Simulation summary

crystal & space group & case & theory & remark & result & lab value \\
\hline
Ba$_2$CuSe$_3$ & P$\bar{6}$ & at 3 GPa & DFT (PBEsol) & doubtful: the average over energy may be far from the value at the Fermi level itself, and can even change the other way & electronic density of states near the Fermi level (within about 0.2 eV) 0.929 states/eV per atom & - \\
Hf$_2$W$_2$C$_3$ & R$\bar{3}$m & - & DFT (PBE) & - & lowest ω$_{opt}$(Γ) (< 0 if imaginary) 47.57 cm-1 & - \\
Rb$_2$LiRhBr$_6$ & P$\bar{3}$m1 & - & PET-MAD-S 1.6 (machine-learned potential) & - & modulus of rigidity (Hill average) 5.10 GPa; aggregate Young's modulus Y (VRH) 13.55 GPa; elastic stiffness coefficient c$_{11}$ 29.39 GPa; elastic stiffness coefficient c$_{12}$ 9.17 GPa; elastic stiffness coefficient c$_{13}$ 3.38 GPa; elastic stiffness coefficient c$_{33}$ 28.60 GPa & - \\
Fe$_3$Co$_2$Mn & P$\bar{3}$m1 & - & DFT-LDA & - & magnetization M 2.04 μB/atom & - \\
AsGa2AlN4 & P-4m2 & - & r²SCAN+D4 & - & atomic volume 12.0 Å3/atom & - \\
4H-elemental silver & P6$_3$/mmc & (0001) in-plane biaxial strain of +2.4% & EAM (force field) & - & atomic volume 17.5 Å3/atom & unstrained Ag (P63/mmc): volume = 18.04 Å³/atom (diffraction) \\
AgInIr$_4$O$_8$ & F$\bar{4}$3m & - & SevenNet-0 (machine-learned potential) & - & modulus of rigidity (Hill average) 9.82 GPa; aggregate Young's modulus Y (VRH) 28.63 GPa; elastic stiffness coefficient c$_{11}$ 113.0 GPa; elastic stiffness coefficient c$_{12}$ 109.5 GPa; elastic stiffness coefficient c$_{44}$ 24.96 GPa & - \\
LuIn$_3$ & Pm$\bar{3}$m & (001) in-plane biaxial strain of -2.4% & DFT (PBEsol) & - & electronic density of states near the Fermi level (within about 0.2 eV) 0.424 states/eV per atom; total energy per atom referenced to zero strain 11.06 meV/atom; average of the two in-plane principal stresses (tension taken as positive) -3.224 GPa & - \\
Bi$_2$FeInO$_6$ & R3 & - & DFT (PBE) & - & magnetization M 0.50 μB/atom & - \\
Mn$_2$Pd$_3$Ni$_3$ & P4mm & - & DFT (PBEsol) & - & magnetization M 1.17 μB/atom & - \\
L12 PdAu3 & Pm-3m & - & DFT (r2SCAN) & - & electronic density of states near the Fermi level (within about 0.2 eV) 0.293 states/eV per atom; Fermi velocity averaged over the Fermi surface 9.019 10⁵ m/s & - \\
K2TaNbO6 & Fm-3m & at 5 GPa & DFT-LDA & - & atomic volume 12.1 Å3/atom & - \\